When Hf4Y3LaO14 (R-3m) (-1% biaxial strain parallel to (0001)) is calculated with DFT-r2SCAN, the theoretical Eg is 4.18 eV.
When Cd2Mg2S3Se (R3m) is calculated with PET-OMat-S (machine-learned potential), the average volume per atom is 25.5 Å3/atom.
We ran DFT-PBEsol on Cr3NbV2N6 (P3m1) (remark: doubtful) and found that its theoretical Eg is 0.00 eV.
When tetragonal RuTa (-0.75% strain applied along the [001] axis) is calculated with PET-OMat-S (machine-learned potential), the average volume per atom is 16.0 Å3/atom. In experiments on unstrained RuTa (P4/mmm), the volume is 15.79 Å³/atom (diffraction).
When TiCu2BaS4 (I222) (pressure: 3 GPa) is calculated with SCAN, the theoretical Eg is 0.69 eV.
We ran DFT-HSE06 on Ca3SrGe6 (Pm) and found that its formation energy from the elements is -0.31 eV atom⁻¹.
We ran DFT-HSE06 on Ni3Y2 (Cmce) and found that its lowest ω_opt(Γ) (< 0 if imaginary) is 57.15 cm⁻¹.
When CoPd5Si3 (I-4m2) is calculated with DFT-PBEsol, the average volume per atom is 14.5 Å3/atom.